Calculated properties

tetragonal As$_{4}$Be$_{2}$SiSn (space group I-4, no. 82) by r²SCAN -> volume 20.6 Å³/atom
orthorhombic AgBr$_{3}$Fr$_{2}$I$_{3}$Lu (space group Fmm2, no. 42) by GGA-PBEsol -> volume 37.5 Å³/atom
CSnV$_{2}$ MAX phase by r²SCAN -> volume 13.5 Å³/atom
rhombohedral CoNi$_{3}$Ta$_{2}$ (space group R-3m, no. 166) by r²SCAN+rVV10 -> volume 12.4 Å³/atom
Cu2TlAlS4 (space group I-42m) by PET-OMAD-S (machine-learned potential) -> volume 19.8 Å³/atom
α-Li$_{3}$Sb by GGA-PBEsol -> volume 19.2 Å³/atom; vs experiment: volume = 19.88 Å³/atom (diffraction)
monoclinic Ga$_{2}$Te$_{3}$ (space group Cm, no. 8) by SevenNet-0 (machine-learned potential) -> volume 33.0 Å³/atom
TaRh2B4 (space group Immm) by HSE -> volume 9.4 Å³/atom
monoclinic InLa$_{2}$NaTe$_{4}$ (space group P2/m, no. 10) by MACE-MPA-0 (machine-learned potential) -> volume 37.1 Å³/atom
Ag2Sn (space group Cmcm) by HSE -> volume 20.0 Å³/atom
rhombohedral B$_{2}$W (space group R-3m, no. 166) by r²SCAN -> volume 9.6 Å³/atom; vs experiment: B2W (P6/mmm): volume = 8.03 Å³/atom (diffraction)
Ta2NbN3 (space group Cm) by GGA-PBEsol -> volume 10.6 Å³/atom
orthorhombic Ag$_{2}$CuSn (space group Amm2, no. 38) by SevenNet-l3i5 (machine-learned potential) -> volume 19.0 Å³/atom
orthorhombic OY$_{2}$ (space group Fddd, no. 70) by HSE -> volume 20.1 Å³/atom
tetragonal Cu$_{2}$Si$_{4}$TiZr (space group P4mm, no. 99) by r²SCAN+SOC -> volume 14.5 Å³/atom
tetragonal AlCuIrZn (space group I-4m2, no. 119) by r²SCAN -> volume 13.2 Å³/atom
tetragonal AgAu$_{2}$In$_{2}$Ni (space group P-4m2, no. 115) by r²SCAN+rVV10 -> volume 20.1 Å³/atom
trigonal Au$_{9}$LiPt$_{2}$ (space group P-3m1, no. 164) by DFT-LDA -> volume 15.9 Å³/atom
rhombohedral LaAlO3 (space group R-3c), +1.6% uniaxial strain along [0001] by GGA-PBEsol -> volume 10.9 Å³/atom; vs experiment: unstrained LaAlO3 (R-3c): volume = 11.05 Å³/atom (diffraction)
SrMg2Lu (space group P4/mmm) by DFT-LDA -> volume 28.1 Å³/atom
orthorhombic C$_{2}$HfN$_{2}$Zr$_{3}$ (space group Cmmm, no. 65) by AM05 -> volume 12.1 Å³/atom
orthorhombic AlCuRu$_{2}$ (space group Pmmm, no. 47) by DFT-LDA -> volume 12.5 Å³/atom
ordered VS₀.₅Se₀.₅Te (space group P3m1, trigonal) by r²SCAN+rVV10 -> volume 22.7 Å³/atom
tetragonal AlNbZn$_{2}$ (space group P4/mmm, no. 123) by r²SCAN -> volume 15.0 Å³/atom
cubic Hf$_{6}$NiPt (space group Pm-3, no. 200) by GGA-PBEsol -> volume 18.7 Å³/atom
Mg2PbSiSb4 (space group I-4) by r²SCAN -> volume 33.2 Å³/atom
LiBSe2 (space group I-42d), at 4.5 GPa by DFT-LDA -> volume 16.2 Å³/atom
monoclinic AgGaO$_{8}$Se$_{2}$ (space group C2/m, no. 12) by GGA-PBEsol -> volume 13.5 Å³/atom
D0a NbNi$_{3}$, ε_[010] = +2%, uniaxial by r²SCAN+rVV10 -> volume 12.0 Å³/atom; vs experiment: unstrained NbNi3 (Pmmn): volume = 12.32 Å³/atom (diffraction)
orthorhombic Cd$_{3}$STe$_{3}$Zn (space group Pmm2, no. 25), ε_[001] = -1%, uniaxial by GGA-PBEsol -> volume 29.8 Å³/atom
monoclinic NiSiZr$_{2}$ (space group P2$_{1}$/m, no. 11) by r²SCAN+rVV10 -> volume 17.3 Å³/atom
rhombohedral PbS$_{5}$Sn$_{4}$ (space group R-3m, no. 166) by DFT-LDA -> volume 23.4 Å³/atom